Y2NbPt3Ge4 [P-4m2, No. 115]; r²SCAN; V/N: 18.9 A^3/atom
C4H6N2O6 [P-1, No. 2]; r2SCAN+rVV10; V/N: 8.6 A^3/atom; vs experiment: volume 9.17 Å³/atom (150 K, diffraction)
CuScCl4 [C2/c, No. 15]; r2SCAN+rVV10; V/N: 23.1 A^3/atom
Na3V(SO4)3 [P-1]; r2SCAN+U; V/N: 12.4 A^3/atom; vs experiment: Na3V(SO4)3 (R-3): volume 12.47 Å³/atom (293 K, diffraction)
Rb3K2IrO6 [C2/m, No. 12]; r²SCAN; V/N: 17.8 A^3/atom
KSr3PtO6 [R-3c]; r²SCAN; V/N: 14.8 A^3/atom
GaAmO3 [P63/mmc, No. 194]; r²SCAN; V/N: 13.3 A^3/atom
Hf4SiN2 [Cmcm]; r²SCAN; V/N: 14.7 A^3/atom
Tl2CdMnF6 [Fm-3m, No. 225]; r2SCAN+U; V/N: 16.2 A^3/atom
Na3Ir(NO2)6 [R-3m]; r²SCAN; V/N: 12.2 A^3/atom; vs experiment: volume 12.34 Å³/atom (diffraction)
CaCu3Mn2Ru2O12 [C2/m, No. 12]; r2SCAN+U; V/N: 10.1 A^3/atom
Pu2I2Cl3 [C2/m, No. 12]; r2SCAN+rVV10; V/N: 27.9 A^3/atom